## hexagonal Fe3Cu3Sn2 (space group P-6m2)
r2SCAN results
net magnetic moment: 1.0 μB/atom

## hexagonal Fe2AsBr (space group P-6m2)
PBEsol results
net magnetic moment: 1.0 μB/atom

## PdNi2 (space group P-3m1)
PBE results
net magnetic moment: 0.5 μB/atom

## fcc Fe (space group Fm-3m)
revPBE results
remark: not the ground state
net magnetic moment: 1.1 μB/atom
experiment: Fe (fcc, Fm-3m): saturation moment per atom 2.5 μB (film, metastable fcc, epitaxial, high-spin, lattice constant 3.65 A)

## MnCoSn2O6 (space group R3), -3.6% biaxial strain in the (0001) plane
PBEsol results
net magnetic moment: 0.2 μB/atom

## MnCoPd3Ni3 (space group Pmm2)
PBEsol results
net magnetic moment: 1.1 μB/atom

## rhombohedral ordered GdSe0.5Te0.5 (space group R-3m)
r2SCAN results
net magnetic moment: 0.0 μB/atom

## hexagonal ErPt5 (space group P6/mmm), -1.6% uniaxial strain along [11-20]
PBEsol results
net magnetic moment: 0.4 μB/atom

## tetragonal La2ScTiO6 (space group P4/mmm), at 4 GPa
RPBE results
remark: doubtful
net magnetic moment: 0.1 μB/atom

## trigonal V3Fe8Al (space group P3m1)
PBE results
net magnetic moment: 0.7 μB/atom

## orthorhombic W2Rh3Co3 (space group Amm2), +3% uniaxial strain along [001]
AM05 results
net magnetic moment: 0.1 μB/atom

## NaMnZrF7 (space group Cmcm)
PBE+U results
net magnetic moment: 0.5 μB/atom

## Li2NiAlO4 (space group C2/m), +3% biaxial strain in the (001) plane
PBE results
net magnetic moment: 0.1 μB/atom

## VSeTe, sheet, +3% uniaxial strain along a shortest lattice vector
PBE results
net magnetic moment: 0.3 μB/atom

## Ni3Cd2Si3As6 (space group I-43m)
PBE results
net magnetic moment: 0.0 μB/atom

## monoclinic Mn3Ni3Sn2 (space group Pm), -2.4% uniaxial strain along [100]
r2SCAN results
net magnetic moment: 0.6 μB/atom
experiment: unstrained Ni1.5Mn1.5Sn (alloy, Fm-3m): saturation moment per atom 1 μB (3 K, SQUID M(H) extrapolated from 7 T to zero field)